Within MACE-MPA-0+D3(BJ) (machine-learned potential), a two-dimensional crystal of monoclinic SnTeS4 in C2/m (5 ML) is found to have a cleaving energy of 0.27 J/m^2. Within HSEsol, the (10-10) surface of CdCo2F6 in P-31m (9.0 Å film) (remark: doubtful: it includes the strain energy of another functional's geometry) is found to have a surface energy per unit area of 0.79 J/m^2. Within r2SCAN+SOC, a monoclinic Ir2Lu5(001) slab in C2/c (film 10.4 angstroms in thickness) (remark: doubtful: it includes the strain energy of another functional's geometry) is found to have a surface energy per unit area of 1.45 J/m^2. orthorhombic W3Mo5Ta in Imm2 was studied in SevenNet-0 (machine-learned potential), where its compression modulus equals 257 GPa. Within r2SCAN+D3(BJ)-ATM, orthorhombic Ti3CS in Cmcm is found to have a DOS near EF (about ±0.4 eV) of 0.431 states/eV per atom. Within PBEsol, monoclinic Pd3Co4Fe in Pm is found to have a computed electronic band gap of 0.00 eV. A P dopant on a Se site (next to 4 Zn) in triclinic Zn3HgSSe3 in P1 (1 out of 12) was studied in r2SCAN, where its unit-cell parameter a equals 3.991 Å, its lattice parameter b equals 6.994 Å, its lattice parameter c equals 7.031 Å, its doped-site bond distance d_avg, averaged over the 4 nearest neighbours equals 2.309 Å and its relative change in volume per atom equals -0.974 %. A Cu dopant on a Mg site (site 4 of 4) in monoclinic Mg2SeTe in Cm (1 out of 16) was studied in PBEsol (remark: doubtful: it relaxed to a cell whose proportions differ from the given one's by over 8%), where its cell spin magnetic moment equals 1 Bohr magnetons and its maximum local spin moment equals 0.277 Bohr magnetons. A vanadium dopant on a Mg site in wolframite-type WMgO4 (1 out of 4) was studied in PBEsol, where its substitutional energy equals 2.13 eV. Within r2SCAN, a Mo dopant on a Ru site in tetragonal Al3Ru2 in I4/mmm (1 out of 10) is found to have a substitutional energy of 1.95 eV. Within LDA, a tetragonal Zr3HfN4(110) slab in P4/mmm (film 11.4 angstroms in thickness) is found to have a computed electronic band gap of 0.00 eV. monoclinic WNb2Si3Ge3 in C2 was studied in AM05, where its DOS near EF (about ±0.4 eV) equals 0.327 states/eV per atom. Within PBEsol, the (101) surface of Y2Pd2Al in P4/mbm (11.7 Å film) is found to have an E_vac − EF of 3.27 eV. Within optPBE-vdW, orthorhombic RbFr4Br5 in Immm is found to have an effective mass of electrons of 0.35 m₀. MoO3-II in P21/m was studied in r2SCAN, where its computed max. energy gap near EF equals 2.330 eV and its computed E_gap (HOMO-LUMO) equals 2.330 eV. In the lab, MoO3 (Pnma) shows an optical gap of 3.05 eV (direct edge, optical spectra). A (001) film of Pb2RuBiO6 (about 8 Å thick (on the ordered crystal's own axes)) was studied in HSE06 (remark: not the ground state), where its magnetic moment equals 0.30 μ_B/atom. Within r2SCAN, a neutral Hg-on-Ir antisite defect in trigonal HgIr2O6 in P-31m (27-atom cell, chemical potentials of the pure elements) (remark: doubtful) is found to have an E_form of 3.65 eV. An As dopant on a Te site (site 1 of 5) in tetragonal SnPb6Se2Te5 in I4mm (4% As-doped) was studied in r2SCAN (remark: doubtful: the cells may differ in a second way, such as a distortion that only some of them made, so their differences needn't come from the stated change), where its unit-cell parameter a equals 4.566 Å, its lattice parameter c equals 44.56 Å and its relative change in volume per atom equals -0.547 %. a triclinic Pd8Pt3Mg2(010) slab in P-1 (film 11.8 angstroms in thickness) was studied in HSE06, where its E_vac − EF equals 4.55 eV. Within PBEsol, a tetragonal Cs3H2F(100) slab in I4/mmm (film 8.7 angstroms in thickness) is found to have a computed smallest direct gap of 2.146 eV. Within RS-DDH, a Mn dopant on a Zn site in chalcopyrite ZnSiAs2 in I-42d (1 out of 10) is found to have a computed max. energy gap near EF of 1.526 eV, a computed E_gap (HOMO-LUMO) of 1.526 eV, a cell spin magnetic moment of 5 Bohr magnetons and a maximum local spin moment of 4.377 Bohr magnetons. When undoped ZnSiAs2 (I-42d) is measured, the band gap is 1.74 eV (experimental pseudodirect gap quoted from Landolt-Börnstein). monoclinic Be3MgGe4P8 in C2 was studied in PBEsol, where its hole effective mass (harmonic mean over directions) equals 0.305 m₀, its median of the optical transition energies equals 4.294 eV and its mixing enthalpy with respect to I-42d MgGeP2 and I-42d BeGeP2 equals 39.14 meV/atom. Within mBEEF, a neutral vacancy on the Sn sublattice (next to 2 Se and 4 Te) in triclinic Sn2Ge5Se3Te4 in P1 (28-atom cell, chemical potentials of the pure elements) (remark: doubtful: it includes the strain energy of another functional's geometry) is found to have an E_form of 0.74 eV. Within r2SCAN+D3(BJ), W substituting for Mo in ZnTeMoO6 in P21212 (1 in 4) is found to have a unit-cell parameter a of 5.022 Å, a lattice parameter b of 5.245 Å, a lattice parameter c of 8.827 Å, a doped-site bond distance d_avg, averaged over the 4 nearest neighbours of 1.792 Å and a relative change in volume per atom of -0.056 %. a trigonal ZnAg6Ca2(0001) slab in P-3m1 (film 12.1 angstroms in thickness) was studied in PET-MAD-S 1.6 (machine-learned potential), where its surface energy per unit area equals 0.69 J/m^2. A neutral vacancy on the Ti sublattice (next to 2 C and 4 N) in orthorhombic NbTi3C2N2 in Cmmm (32-atom simulation cell) was studied in r2SCAN, where its mean outward relaxation of the nearest neighbours around the defect equals 0.091 Å and its maximum change in position of a host atom equals 0.140 Å. a Heusler AlNi2Ta(110) slab (film 12.6 angstroms in thickness) was studied in LDA (remark: doubtful: it includes the strain energy of another functional's geometry), where its surface energy per unit area equals 2.38 J/m^2. Within r2SCAN, a (110) film of Sc2Au3Ag (about 12 Å thick, with Cu for the outermost Ag) is found to have a computed electronic band gap of 0.00 eV. A film, in (010) orientation, of TlLi2Cl3 (slab thickness of about 8 Å, indexed in the ordered cell, Tl atoms nearest the surface replaced with In) was studied in HISS+SOC, where its computed smallest direct gap equals 4.337 eV. tetragonal Al5Ni2CoRu2 in P4/mmm was studied in r2SCAN, where its unit-cell parameter a equals 2.948 Å and its lattice parameter c equals 14.21 Å. a monoclinic SbGaS2Te(010) slab in Cc (film 9.3 angstroms in thickness) was studied in N12, where its ionization energy equals 5.31 eV. tetragonal Zr5Te4 in I4/m was studied in HSE06, where its computed electronic band gap equals 0.00 eV.